First-principles data

Calculations on a neutral La interstitial in LaAsTe (space group Pnma) (24-atom cell, from the pure elements) with PBE (remark: doubtful: it includes the strain energy of another functional's geometry) yield an E$_f$ of 3.33 eV. Calculations on cubic Mo-Ir-Ni compound Mo$_6$IrNi (space group No. 200) with PBE yield a theoretical band-gap energy of 0.00 eV. With SevenNet-l3i5 (machine-learned potential), we obtain for monoclinic magnesium mercury zinc oxide (MgHgZn$_4$O$_6$) (space group No. 8) a transverse acoustic velocity v$_T$ in polycrystalline form of 2.226 km/s and a Debye temperature (elastic) of 315.9 K. Calculations on the (100) surface plane of orthorhombic cadmium manganese telluride (CdMnTe$_2$) (space group No. 31) (9.2 Å film) with PBE (remark: not the ground state) yield a magnetic moment per atom of 1.25 μ_B/atom. With PBE, we obtain for the neutral C interstitial in tetragonal cobalt nickel silicide (Co$_3$NiSi$_8$) (space group No. 139) (24-atom cell, from the pure elements) an E$_f$ of 3.59 eV. With PBE+D4, we obtain for Ga-site Mg (next to 2 P and 2 Sb) in orthorhombic Ga$_3$PAsSb (space group No. 44) (1 in 15) a theoretical E$_{LUMO}$ − E$_{HOMO}$ of 0.000 eV. Calculations on rhombohedral WSiC$_2$ (space group No. 160) with PBE yield a ΔE$_f$ of 0.28 eV atom⁻¹. With LDA, we obtain for SnPb2Si (space group P3m1) a theoretical band-gap energy of 0.00 eV. With PBE, we obtain for the (100) surface of Pt5PdSi3 (space group C2) (12.3 Å film) a surface energy per unit area of 1.33 J m⁻². Calculations on the (11-20) surface of Ge2TeSe (space group R3m) (10.1 Å film) with HSE06 yield a theoretical band-gap energy of 0.94 eV. With PBEsol, we obtain for the (100) surface plane of orthorhombic TiNiSi (9.1 Å film) a work function of 4.76 eV. Calculations on an atomically thin sheet of ε-MoO$_3$ (2 layers) with rev-vdW-DF2 yield a CBM depth below vacuum of 6.99 eV. In experiments on MoO3 (Pnma), the electron affinity is 6.4 eV. Calculations on Co-site Al in tetragonal tungsten cobalt silicide (WCoSi$_4$) (space group No. 123) (1 in 4) with PBEsol yield a substitutional energy of 3.99 eV. Calculations on the (110) surface of rutile TiO2 (space group P42/mnm) (12.9 Å film) with PW91 yield a valence band maximum below the vacuum level of 7.23 eV. Experimentally, the (110) surface of TiO2 (P42/mnm) has an ionisation energy of 8.2 eV ((110) face). With HSE06, we obtain for the (010) surface plane of orthorhombic ordered Sn$_{0.5}$Si$_{0.5}$O$_2$ (space group No. 65) (12.9 Å film) a theoretical band-gap energy of 3.11 eV. Calculations on the (100) surface plane of tetragonal SrHBr (space group No. 129) (10.5 Å film) with r2SCAN yield a CBM depth below vacuum of 1.20 eV.